Computed values

Task: estimate the PET-MAD-S 1.6 (machine-learned potential) result for BaCa3Ge8 (R32).
Answer: bulk modulus B0 52 GPa

Task: estimate the vdW-DF3-opt1 result for NbScO4 (F-43m, #216).
Answer: bulk modulus B0 77 GPa

Task: estimate the SevenNet-l3i5 (machine-learned potential) result for Pd3Pt5Ag (Imm2).
Answer: bulk modulus B0 196 GPa

Task: estimate the PBEsol result for ordered HgS0.4Te0.6 (Imm2, #44).
Answer: bulk modulus B0 46 GPa

Task: estimate the PBEsol result for GaCuSiSe4 (I-4, #82).
Answer: bulk modulus B0 44 GPa

Q: What does PBEsol give for CuPdSb2 (P-3m1, #164)?
A: The bulk modulus B0 is 105 GPa.

Task: estimate the PET-OMAD-S (machine-learned potential) result for Cd2STe (P3m1).
Answer: bulk modulus B0 47 GPa

Task: estimate the HSE06 result for Al2WTa (Pm, #6).
Answer: bulk modulus B0 185 GPa

Task: estimate the r2SCAN result for PtTiSi (Pnma, #62).
Answer: bulk modulus B0 204 GPa

Task: estimate the SevenNet-l3i5 (machine-learned potential) result for HfCs2Cl4Br2 (I4/mmm, #139).
Answer: bulk modulus B0 9 GPa

Task: estimate the PET-MAD-S 1.6 (machine-learned potential) result for Nb5ZrC6 (P4/mmm, #123).
Answer: bulk modulus B0 258 GPa

Task: estimate the r2SCAN result for ordered Mg0.8Cd0.2Te (I-4m2, #119).
Answer: bulk modulus B0 38 GPa

Task: estimate the PBEsol result for Ag3C3N3Te2S (Cm, #8) (remark: doubtful: it relaxed to a cell whose proportions differ from the given one's by over 8%).
Answer: bulk modulus B0 28 GPa

Q: What does PBEsol give for HfPbGe2O8 (C2/m)?
A: The bulk modulus B0 is 202 GPa.

Task: estimate the PBEsol result for Zn3RuLa2 (R-3m, #166).
Answer: bulk modulus B0 88 GPa

Q: What does r2SCAN give for AlMoMn (P4/nmm, #129)?
A: The bulk modulus B0 is 196 GPa.

Task: estimate the PBEsol result for NbRuMo2 (P4/mmm).
Answer: bulk modulus B0 263 GPa

Q: What does MACE-MPA-0 (machine-learned potential) give for CdSr2O3 (Immm, #71)?
A: The bulk modulus B0 is 92 GPa.

Task: estimate the PBEsol result for IrCoZr2La (Cmcm, #63).
Answer: bulk modulus B0 121 GPa

Q: What does PBEsol give for Ta2MgO6 (Amm2, #38)?
A: The bulk modulus B0 is 59 GPa.
In experiments on Ta2MgO6 (P42/mnm), the bulk modulus is 205.8 GPa (powder, high-pressure synchrotron X-ray diffraction).

Task: estimate the rVV10 result for TiW3Se4Te4 (Pmm2, #25).
Answer: bulk modulus B0 42 GPa

Q: What does PBEsol give for Sc2NiMg (P4/mmm, #123)?
A: The bulk modulus B0 is 76 GPa.

Task: estimate the MACE-MPA-0 (machine-learned potential) result for In2NaI3 (Immm, #71).
Answer: bulk modulus B0 15 GPa

Task: estimate the PET-OMat-S (machine-learned potential) result for Ag2SrGeS4 (I222, #23).
Answer: bulk modulus B0 39 GPa

Q: What does PET-OMat-S (machine-learned potential) give for PtBaTeO6 (P312, #149)?
A: The bulk modulus B0 is 92 GPa.

Task: estimate the rVV10 result for Bi2SbAsSe2Te4 (Pm, #6).
Answer: bulk modulus B0 34 GPa

Task: estimate the PET-MAD-S 1.6 (machine-learned potential) result for NbTaHfC3 (P3m1, #156).
Answer: bulk modulus B0 249 GPa

Q: What does LDA give for ZnAg2GeSe2Te2 (C2, #5)?
A: The bulk modulus B0 is 57 GPa.

Q: What does PBEsol give for HfAg2BaSe4 (I222, #23)?
A: The bulk modulus B0 is 36 GPa.

Q: What does PET-OMAD-S (machine-learned potential) give for Al2In3N2P3 (R3m, #160)?
A: The bulk modulus B0 is 89 GPa.

Q: What does PBEsol give for Ir2SrAs2 (I4/mmm, #139)?
A: The bulk modulus B0 is 101 GPa.

Task: estimate the SevenNet-l3i5 (machine-learned potential) result for Ru3WTa4 (I4/mmm, #139).
Answer: bulk modulus B0 234 GPa